Calculated properties

| Formula | Symmetry | System | Method | Remark | Electron affinity [eV] | observed |
|---|---|---|---|---|---|---|
| ordered PtS$_{0.5}$Se$_{1.5}$ | Pm | two-dimensional structure, 2 layers | HSE06+D3 | doubtful | 4.75 | - |
| SnTi$_2$Hf$_2$S$_{10}$ | C2/m | two-dimensional structure, 2 layers | HSE12s | - | 5.51 | - |
| Bi$_2$AgO$_3$F (010) surface | P2$_1$/m | 3.5 Å film | r²SCAN+D4 | - | 2.29 | - |
| SnS (100) surface | I4/m | 11.1 Å film | r2SCAN meta-GGA | - | 3.83 | SnS (orthorhombic (GeS-type, Pnma)): electron affinity 3.78 eV ((100) face, photoemission plus optical absorption) |